Simulation summary

DFT-PBE predicts that CdAgN [P6_3/mmc, No. 194] (using the AgZnN cell parameters) has a computed bandgap of 0.00 eV.

DFT (LDA) predicts that ordered Hf0.25Zr0.75S0.5Se1.5 [Pm, No. 6] has a computed bandgap of 0.15 eV.

optB86b-vdW predicts that NbLiS3 [R3c, No. 161] (at a pressure of 16 GPa) has a computed bandgap of 0.00 eV.

As measured, unstrained SiC (phase not stated) has a band gap of 3.25 eV. DFT-PBE predicts that 10H-carborundum [P3m1, No. 156] (+2.4% (0001) biaxial strain) has a computed bandgap of 1.85 eV.

In experiments on ZnS (P63mc), the band gap is 3.83 eV (8H). DFT-r2SCAN predicts that 8H-zinc monosulfide has a computed bandgap of 2.74 eV.

LDA (VWN) predicts that CrMoN2 [P-3m1] (on the lattice of WMoN2) has a computed bandgap of 0.00 eV.

GW (G₀W₀@PBE) predicts that CsSbF6 (caesium hexafluoroantimonate) [R-3, No. 148] has a computed bandgap of 9.29 eV.

Experiment gives MgTa2O6 (P42/mnm) at ambient pressure a band gap of 4.28 eV (absorption edge in optical transmission). HSE06@PBE gives trirutile magnesium ditantalate (at a pressure of 8 GPa) a computed bandgap of 4.91 eV.

When ZnGeAs2 (I-42d) is measured, the band gap is 1.15 eV (chalcopyrite, 300 K). AM05 predicts that chalcopyrite zinc germanium diarsenide (remark: doubtful: the gap is so narrow that the bands may be crossed or inverted) has a computed bandgap of 0.12 eV.

When unstrained ZnSb (orthorhombic, Pbca) is measured, the band gap is 0.56 eV (0 K). DFT-r2SCAN gives orthorhombic zinc monoantimonide (+2% strain applied along the [100] axis) a computed bandgap of 0.38 eV.

Experiment gives Ta2O5 (phase not stated) a band gap of 3.9 eV. GLLB-SC predicts that Ta2O5 (ditantalum pentoxide) [I4/mmm, No. 139] has a computed bandgap of 3.78 eV.

PBE0 predicts that Mn3Zn2O8 [C2/m, No. 12] (remark: doubtful: the step to a band edge, which was taken from another method's bands, may not hold here) has a computed bandgap of 3.79 eV.

DFT-r2SCAN gives Ru5W4Ti [P4/mmm, No. 123] (+2.4% biaxial (001) strain at constant perpendicular cell length) a computed bandgap of 0.00 eV.

TPSS gives Tl3SbCl6 [Fm-3m] (at 6 GPa) (remark: doubtful: so small a gap may close between the k-points) a computed bandgap of 0.05 eV.

DFT-PBE predicts that VZr3N4 [Pm-3m, No. 221] (+1% biaxial (001) strain at constant perpendicular cell length) has a computed bandgap of 0.00 eV.

DFT (LDA) predicts that HfSiN2O [Cm] has a computed bandgap of 2.92 eV.